Ba2OsAlO6 [Fm-3m] was studied in r²SCAN (remark: not the ground state), where its bulk modulus equals 180 GPa. tetragonal MnAs2O4 [P42/mbc] was studied in GGA-PBEsol (remark: not the ground state), where its volume equals 15.0 Å³ per atom. Within GGA-PBEsol, tetragonal ordered Sc0.5In0.5N [P4/mmm] (remark: without LO-TO splitting) is found to have a top optical phonon of 510 cm⁻¹. hexagonal tungsten carbide WC [P63mc] was studied in GGA-PBEsol, where its volume equals 12.4 Å³ per atom. As measured, WC (P-6m2) has a volume of 10.38 Å³/atom (300 K, diffraction). Within GGA-PBEsol, güggenite (MgCu2O3) (+3% (001) biaxial strain) is found to have a volume of 10.3 Å³ per atom. As measured, unstrained MgCu2O3 (Pmmn) has a volume of 9.94 Å³/atom (diffraction). orthorhombic PbO (Pbcm starting structure) was studied in SevenNet-l3i5 (machine-learned potential) (remark: doubtful: it includes the strain energy of another functional's geometry), where its energy of formation equals -1.10 eV per atom. As measured, PbO (Pbcm) has a formation enthalpy of -218.1 kJ/mol, or -1.13 eV/atom (massicot, 298.15 K). Within PBE+U, rhombohedral Cu2Mn3SbO8 [R-3m] is found to have a net moment of 0.86 μB per atom. Within DFT-LDA, monoclinic Al2GeSiO7 [Cm] is found to have an energy of formation of -2.85 eV per atom. Within PET-OMAD-S+D3(BJ) (machine-learned potential), Sc2CaS4 [Fd-3m] is found to have a lowest optical phonon at the zone centre (negative if imaginary) of 79.21 cm⁻¹. rhombohedral LaGaO3 (-1.5% (0001) biaxial strain) was studied in GGA-PBEsol (remark: without LO-TO splitting), where its top optical phonon equals 726 cm⁻¹. rhombohedral Al2NP [R3m] (under uniaxial strain of -0.8% in the [1-100] direction) was studied in PET-OMat-S (machine-learned potential) (remark: without LO-TO splitting), where its top optical phonon equals 635 cm⁻¹. Within PBE0, monoclinic SeS2 [C2] is found to have a theoretical smallest direct gap of 3.095 eV. PdPtAu2 [P-6m2] was studied in GGA-PBE, where its density of states within about 0.2 eV of the Fermi level equals 0.578 states/eV per atom and its mean Fermi velocity equals 6.072 10⁵ m/s. Within rVV10, monoclinic NaPdGa8 intermetallic [C2/m] (remark: doubtful: it includes the strain energy of another functional's geometry) is found to have an energy of formation of -0.11 eV per atom. Within GW (G₀W₀@PBE), RbLiMgF4 [P4/mmm] is found to have a theoretical band gap of 9.40 eV. Within DFT-LDA, monoclinic FeGeSiO6 [P2] is found to have a density of 2.931 g/cm³, a mean distance to the nearest neighbour of 1.669 Å, a lattice constant a of 5.038 Å, a lattice constant b of 5.979 Å, a lattice constant c of 5.323 Å and a β of the conventional cell of 116.8 °.